Computed values

WTiGeSi$_{3}$ (No. 123); PET-OMAD-S (machine-learned potential); mean atomic volume: 14 Å³ per atom
Mg3Ti2Ru (P4/mmm); PET-OMat-S (machine-learned potential); mean atomic volume: 19 Å³ per atom
CaZn$_{3}$ (No. 221); hybrid DFT (HSE06); mean atomic volume: 21 Å³ per atom
WMoRuNi (No. 25); HISS+SOC; mean atomic volume: 14 Å³ per atom
Hf$_{2}$ZrN (No. 65), +2.4% uniaxial strain along [010]; DFT (r2SCAN); mean atomic volume: 18 Å³ per atom
TiPdCuIn (No. 216); PET-OMat-S (machine-learned potential); mean atomic volume: 16 Å³ per atom
In$_{6}$Bi$_{3}$Te$_{2}$Se (No. 12); DFT (r2SCAN); mean atomic volume: 30 Å³ per atom
Sc$_{2}$InN$_{3}$ (No. 164), -2.4% biaxial strain in the (0001) plane; TM; mean atomic volume: 11 Å³ per atom
Cu2GeTe3 (Imm2); hybrid DFT (HSE06); mean atomic volume: 27 Å³ per atom
RuPd$_{2}$NiGe$_{2}$ (No. 115); SevenNet-l3i5 (machine-learned potential); mean atomic volume: 15 Å³ per atom
PdAg$_{5}$ (No. 65), +0.8% biaxial strain in the (100) plane; r²SCAN+D3(BJ)-ATM; mean atomic volume: 17 Å³ per atom
Au$_{3}$AsTe$_{4}$ (No. 121); PET-OMat-S (machine-learned potential); mean atomic volume: 32 Å³ per atom
Sn3PtS6Se2 (P3m1), -2.4% uniaxial strain along [11-20]; rVV10; mean atomic volume: 23 Å³ per atom
WPt$_{2}$Cu (No. 123), -1.5% biaxial strain in the (100) plane; hybrid DFT (HSE06); mean atomic volume: 14 Å³ per atom
Pb$_{3}$P$_{4}$ (No. 215); DFT (r2SCAN); mean atomic volume: 28 Å³ per atom
WAgNi$_{4}$ (No. 216); optB88-vdW; mean atomic volume: 12 Å³ per atom
W2RuIr (I4/mmm); optB88-vdW; mean atomic volume: 15 Å³ per atom
Pb2AlTaO6 (Fm-3m), -1% biaxial strain in the (001) plane; DFT (LDA); mean atomic volume: 12 Å³ per atom
Cu$_{2}$Al$_{3}$ (No. 139); PET-OMat-S (machine-learned potential); mean atomic volume: 14 Å³ per atom
InGa$_{3}$N$_{3}$Sb (No. 6); DFT (r2SCAN); mean atomic volume: 17 Å³ per atom
LiTlCd2F4Cl2 (I4mm), at 1 GPa; DFT (LDA); mean atomic volume: 18 Å³ per atom
ScAl$_{2}$CNO (No. 166), +1.5% uniaxial strain along [11-20]; DFT (PBEsol); mean atomic volume: 11 Å³ per atom
In$_{3}$AlAs$_{3}$Sb (No. 25), at 0.5 GPa; DFT (LDA); mean atomic volume: 27 Å³ per atom
Ca2OPo (P4/nmm); DFT (PBEsol); mean atomic volume: 23 Å³ per atom
zinc-blende beryllium sulfide, -2% biaxial strain in the (110) plane; PET-OMat-S (machine-learned potential); mean atomic volume: 14 Å³ per atom
Sn$_{2}$Pt$_{2}$S$_{4}$TeSe$_{3}$ (No. 8); r²SCAN+D3(BJ); mean atomic volume: 23 Å³ per atom
Hg$_{2}$Zn$_{2}$Se$_{3}$Te (No. 8), -1.2% biaxial strain in the (001) plane; DFT (r2SCAN); mean atomic volume: 27 Å³ per atom
AgAl (P2/m); DFT (r2SCAN); mean atomic volume: 16 Å³ per atom [expt.: AgAl (R-3m): volume 17.18 Å³/atom (diffraction)]
CdHgSe2 (P4/mmm); r²SCAN+SOC; mean atomic volume: 23 Å³ per atom
SrGeNb$_{2}$O$_{8}$ (No. 12); mBEEF; mean atomic volume: 15 Å³ per atom
RbAuF$_{6}$ (No. 148); DFT (r2SCAN); mean atomic volume: 16 Å³ per atom
Ra$_{2}$LaSbO$_{6}$ (No. 148), -1.5% uniaxial strain along [11-20]; DFT (PBEsol); mean atomic volume: 16 Å³ per atom